Calculated properties

Compound & Symmetry & Case & Method & Remark & Result & observed \\
\hline
Sc4PdAg & Cmmm & - & PBEsol & - & electronic density of states near the Fermi level (within about 0.2 eV) 1.726 states/eV per atom; G_H 25.15 GPa; VRH-averaged elastic modulus E 67.81 GPa; Poisson's ratio (Voigt–Reuss–Hill average) 0.348; longitudinal acoustic velocity (polycrystalline average) 4.496 km/s; isotropic aggregate V_S 2.170 km/s & - \\
ScAl2Si & I-4m2 & - & TPSS & - & electronic density of states near the Fermi level (within about 0.2 eV) 0.340 states/eV per atom; Fermi velocity averaged over the Fermi surface 6.364 10⁵ m/s & - \\
In2AlAs2Bi & Cm & in the In2AlAs2Sb lattice & r²SCAN & - & lowest zone-center optical phonon frequency (negative if imaginary) 33.63 1/cm & - \\
monoclinic zinc molybdate & - & (100) plane strained biaxially by -3% & HSE06 & - & lowest zone-center optical phonon frequency (negative if imaginary) 95.09 1/cm & - \\
Pt7Ni & Fm-3m & -1% biaxial strain in the (001) plane & WC & - & calculated band gap 0.0 eV & - \\
Sc2HfIr2 & P-3m1 & under uniaxial strain of +0.75% in the [11-20] direction & HSE06 & - & calculated band gap 0.0 eV & - \\
AlTe & R-3m & +1.5% biaxial strain in the (0001) plane & r²SCAN+rVV10 & - & strain energy E_s 3.749 meV atom⁻¹; average in-plane stress (tensile positive) 1.261 GPa & - \\
CuIrGa2 & Fm-3m & in the LiIrGa2 lattice & LDA & - & electronic density of states near the Fermi level (within about 0.2 eV) 0.395 states/eV per atom; Fermi velocity averaged over the Fermi surface 7.900 10⁵ m/s & - \\
YZrInGa & P4mm & - & HSE06 & - & electronic density of states near the Fermi level (within about 0.2 eV) 0.652 states/eV per atom & - \\
Ca2ZrMnO6 & Fm-3m & in the Sr2ZrMnO6 lattice & HSE06+BSE & - & binding energy E_bind of the lowest momentum-direct exciton 1.046 eV & - \\
cubic titanium(IV) sulfide & Fd-3m & (110) plane strained biaxially by -1.5% & LDA & - & cell volume per atom 18 Å^3/atom & unstrained TiS2 (C2/m): volume = 39.12 Å³/atom (diffraction) \\
Sc2TiGaC & P4/mmm & - & rVV10 & - & electronic density of states near the Fermi level (within about 0.2 eV) 0.494 states/eV per atom & - \\
LaLuNb2S8 & I-4 & - & r²SCAN & - & ρ 4.438 g/cc; average nearest-neighbor distance 2.392 Å; lattice parameter a 6.324 Å; unit-cell parameter c 14.15 Å; mean nearest-neighbour (NN) distance of lanthanum for a coordination number of 8 2.976 Å; mean nearest-neighbour (NN) distance of lutetium for a coordination number of 8 2.844 Å & - \\
Sr4N2BrI & R-3m & - & PBEsol & - & calculated band gap 1.8 eV & - \\
Sc2YAlN4 & P3m1 & on the lattice of Sc2InAlN4 & r²SCAN & - & average nearest-neighbor distance 2.015 Å; average nearest-neighbor distance at the 4-coordinate Y site 2.193 Å & - \\
InGaAl2N4 & C2/m & under 12 GPa & PBE0 & without LO-TO splitting & highest Γ-point phonon frequency 760 1/cm & - \\
PbBi2S4 & R-3m & - & r²SCAN+rVV10 & - & hole conductivity effective mass (directional harmonic mean) 0.689 m0 & - \\
MgInAl & Imma & - & r²SCAN+SOC & - & cell volume per atom 22 Å^3/atom & - \\
SrPdGa3 & I4mm & in the SrPdAl3 lattice & PBEsol & - & phonon resistivity ρ_ph perpendicular to c at T = 300 K 16.12 μΩ cm; phonon-limited resistivity along the c axis at 300 K 20.66 μΩ cm; e-ph coupling constant 0.501; electronic mean free path at T = 300 K 7.340 nm & - \\
Mg3Cd2ZnSe6 & P-4m2 & - & PBEsol & - & cell volume per atom 26 Å^3/atom & - \\
HfHgS2 & R-3m & - & r²SCAN & - & ΔE_f -1.3 eV per atom & - \\
Ti4S5 & I4/m & - & PBEsol & - & electronic density of states near the Fermi level (within about 0.2 eV) 0.688 states/eV per atom & - \\
trigonal Se & P3121 & +1% uniaxial strain along [0001] & PET-MAD-S 1.6+D3(BJ) (machine-learned potential) & - & cell volume per atom 28 Å^3/atom & unstrained Se (P3221): volume = 27.10 Å³/atom (diffraction) \\
YPd6Zn & P4/mmm & - & MACE-MPA-0 (machine-learned potential) & - & K_0 120 GPa & - \\